Computed values

- GeS2 (P42/nmc), sheet, 3 layers: PBE+D3(BJ) hole mass (harmonic mean over directions) 0.690 m_e
- ordered Hf0.5Ti0.5Si2 (Amm2), (010) facet, thickness t = 3.6 Å: r²SCAN density of states within about 0.2 eV of the Fermi level 0.754 states/eV per atom
- ordered Mg0.5Zn0.5O (R3m), (11-20) facet, thickness t = 4.9 Å: LDA theoretical smallest direct gap 2.020 eV [experiment: Mg0.5Zn0.5O (alloy, P63mc): band gap 4.5 eV (film)]
- orthorhombic InS (Pnnm), (010) facet, thickness t = 10.7 Å: WC work function 4.37 eV
- Si3GeCSn (Cm): r²SCAN density 4.206 g/cm³, mean distance to the nearest neighbour 2.134 Å, lattice constant a 16.56 Å, lattice constant b 3.731 Å, lattice constant c 7.551 Å, β of the conventional cell 103.2 °
- CaB6 (Pm-3m), (110) surface, 11.7 Å film: LDA work function 5.24 eV [experiment: CaB6 (Pm-3m): work function 2.86 eV (Richardson constant 2.6 A/cm2K2)]
- Nb2V2CN3 (Imm2), neutral Nb-on-V antisite, 32-atom cell, from the pure elements: SevenNet-0 (machine-learned potential) defect formation energy 0.51 eV
- InN, Hg-on-In substitution (HgIn), on 1 of 18 sublattice sites: r²SCAN (remark: doubtful: the moment doesn't fit the electron count, so bands are partly filled on this k-mesh) net spin moment of the cell 0.851 μB, largest spin moment on one atom 0.121 μB